DFT results

Q: What does PBEsol give for B2 HfOs?
A: The volume is 17 Å³ per atom.
When it is measured, the volume is 16.99 Å³/atom (diffraction).

Q: What does r2SCAN give for cubic rubidium hexafluorosilicate (uniaxially strained by +0.5% along [001])?
A: The mean electron effective mass is 0.54 electron masses.

Task: estimate the HSE06 result for rhombohedral Sc2RuFeO6 (space group #146) (remark: doubtful).
Answer: net magnetic moment 0.4 μB per atom

Task: estimate the PBE result for monoclinic Ir2PtNiGe4 (space group #6).
Answer: density 12.30 g/cm³, mean distance to the nearest neighbour 2.455 Å, lattice constant a 5.494 Å, lattice constant b 3.669 Å, lattice constant c 6.218 Å and β of the conventional cell 90.05 °